Simulation summary

Calculations on a two-dimensional structure of GaScO3 in P3m1, no. 156 (1 layer) with LDA yield a computed band gap of 1.3 eV.
With LAK, we obtain for Al3PAs2 in Imm2 a computed smallest direct gap of 2.333 eV.
When MnSi (P213) is measured, the volume is 11.82 Å³/atom (diffraction). Calculations on FeSi-type manganese monosilicide with SevenNet-0 (machine-learned potential) yield a volume of 12 Å³ per atom.
With PBE+D3(BJ), we obtain for a two-dimensional structure of indium monotelluride in P-6m2, no. 187 (3 layers) a cleavage energy of 0.3 J/m².
With GGA-PBE, we obtain for Ti2P in P-62m a density of states within about 0.4 eV of the Fermi level of 0.761 states/eV per atom.
Calculations on the (110) facet of Ta3Mo3N4 in P4mm, no. 99 (8.5 Å film) with GGA-PBEsol yield a density of states within about 0.2 eV of the Fermi level of 0.576 states/eV per atom.
With GGA-PBEsol, we obtain for the (100) facet of SnSi2CGe2 in I-4m2, no. 119 (7.3 Å film) (remark: doubtful) a density of states within about 0.2 eV of the Fermi level of 0.371 states/eV per atom.
With GGA-PBEsol, we obtain for a Zr atom occupying a Sc lattice site (Zr_Sc) (site 2 of 2) in LaSc2RuO6 in R3, no. 146 (25% Zr) a net spin moment of the cell of 1 μB and a largest spin moment on one atom of 0.398 μB.